Calculated properties

With PET-OMat-S (machine-learned potential), we obtain for WNi4Al3 in I4/mmm, #139 a B0 of 174 GPa.
Calculations on Rb2CaMgSb2 in P-4m2, #115 with DFT-r2SCAN yield a B0 of 22 GPa.
With DFT-PBEsol, we obtain for CaCoIn in Pnma, #62 a B0 of 69 GPa.
Calculations on Sr3Hg2Sn2 in Immm, #71 with PET-MAD-S 1.6 (machine-learned potential) yield a B0 of 35 GPa.
Calculations on Ti3Rh6In2Sn in Immm, #71 with MACE-MPA-0 (machine-learned potential) yield a B0 of 180 GPa.
Calculations on gamma-copper(I) iodide with LDA+U yield a B0 of 51 GPa. Experimentally, CuI (F-43m) has a bulk modulus of 36.6 GPa (powder, high-pressure neutron diffraction).
Calculations on ZnGaSnBi3 in Imm2 with DFT-PBEsol yield a B0 of 40 GPa.
With SevenNet-0 (machine-learned potential), we obtain for SrCaHf2O6 in P4/mmm, #123 a B0 of 167 GPa.
Calculations on FeCoO4 in Imm2, #44 with MACE-MPA-0 (machine-learned potential) yield a B0 of 116 GPa.
With SevenNet-l3i5 (machine-learned potential), we obtain for Nb3Cu5 in P4/mmm, #123 (remark: doubtful: it relaxed to a cell whose proportions differ from the given one's by over 8%) a B0 of 160 GPa.
Calculations on B2AsN in P-4m2, #115 with DFT-r2SCAN yield a B0 of 216 GPa.
Calculations on WLi6 in Fm-3m with DFT-r2SCAN (remark: doubtful: a missing or small moment may come from starting with too little spin, or none) yield a B0 of 22 GPa.
With DFT-PBEsol, we obtain for palladium (Pd) a B0 of 205 GPa. In experiments on it, the bulk modulus is 193 GPa (compressibility).
Calculations on SrAgO2 in P4/mmm, #123 with DFT-r2SCAN yield a B0 of 106 GPa.
With MACE-MPA-0 (machine-learned potential), we obtain for La2Pd2Tl in P4/mbm, #127 a B0 of 62 GPa.
With DFT-r2SCAN, we obtain for Ag6Cu in R-3, #148 a B0 of 109 GPa.
Calculations on Cu2RhCo4Ni in P4/mmm, #123 with rVV10 yield a B0 of 184 GPa.
With BLYP+D3, we obtain for Se2S in C2, #5 a B0 of 18 GPa.
Calculations on Cu8Ag3 in C2/m with SevenNet-0 (machine-learned potential) yield a B0 of 118 GPa.
Calculations on SrCrO2 in P4/mmm, #123 (fixed SrCuO2 cell) with DFT-r2SCAN (remark: doubtful) yield a B0 of 147 GPa.
Calculations on Li6H2ClF3 in Cm, #8 with DFT-HSE06 yield a B0 of 31 GPa.
Calculations on Nb2Rh2GaBi in I-42d with DFT-r2SCAN yield a B0 of 162 GPa.
With DFT-r2SCAN, we obtain for BeCd3S4 in P-43m a B0 of 69 GPa.
Calculations on Ir2B3 in P63/mmc, #194 with DFT-r2SCAN yield a B0 of 301 GPa.
Calculations on V3In in P4/mmm (on the lattice of Nb3In) with DFT-r2SCAN yield a B0 of 35 GPa.
With PET-OMat-S (machine-learned potential), we obtain for Pt3Rh2CuAl6 in Cmmm, #65 a B0 of 173 GPa.
With DFT-r2SCAN, we obtain for YGa12 in Fm-3m, #225 a B0 of 60 GPa.
Calculations on SrMg2Au2Al2 in R-3m, #166 with PET-MAD-S 1.6 (machine-learned potential) yield a B0 of 60 GPa.
With PET-OMat-S (machine-learned potential), we obtain for WV3P4 in Pm, #6 a B0 of 180 GPa.
With EAM (force field), we obtain for TaCu2Al5 in I4/mmm, #139 (under an applied pressure of 6 GPa) a B0 of 125 GPa.
Calculations on CdHg2Zn2Te5 in R3m with MACE-MPA-0+D3(BJ) (machine-learned potential) yield a B0 of 44 GPa.
With MACE-MPA-0 (machine-learned potential), we obtain for MgCdZn4O6 in P3, #143 a B0 of 115 GPa.